DFT results

We ran LDA on BiIr2NbS8 (space group Pmn21) (remark: doubtful: it includes the strain energy of another functional's geometry) and found that its energy of formation is -0.64 eV per atom. When Sc3InGa2N6 (space group C2/m) is calculated with PBEsol (remark: doubtful: it includes the strain energy of another functional's geometry), the energy of formation is -1.19 eV per atom. When HfGeSi2N4O2 (space group P1) is calculated with LDA, the energy of formation is -1.75 eV per atom. We ran MACE-MPA-0 (machine-learned potential) on an atomically thin sheet of Hf2ZrNb2S10 (space group Cm) (1 monolayer) (remark: doubtful: it includes the strain energy of another functional's geometry) and found that its energy of formation is -1.31 eV per atom. When CuPt-type Ga2AsSb is calculated with PBE (remark: doubtful: it includes the strain energy of another functional's geometry), the energy of formation is -0.22 eV per atom. When Nb2Cd3SbP3 (space group R3m) is calculated with r2SCAN, the energy of formation is -0.03 eV per atom. We ran LDA on ZrCo6Si4Ge2 (space group P3m1) and found that its energy of formation is -0.61 eV per atom. When antimony(III) selenide (space group Pnma) is calculated with r2SCAN+D3(BJ) (remark: doubtful: it includes the strain energy of another functional's geometry), the energy of formation is -0.28 eV per atom. Experimentally, it has a formation enthalpy of -128 kJ/mol (at 298.15 K, by direct synthesis calorimetry). We ran r2SCAN on Na2Li2B2O5 (space group P1) (remark: doubtful: it includes the strain energy of another functional's geometry) and found that its energy of formation is -2.32 eV per atom. We ran PBE on GaAl3O6 (space group R-3) and found that its energy of formation is -2.71 eV per atom. We ran SevenNet-l3i5 (machine-learned potential) on Ba3Sr (space group Fm-3m) and found that its energy of formation is 0.00 eV per atom. When perovskite calcium hafnium sulfide is calculated with PBEsol, the energy of formation is -1.82 eV per atom.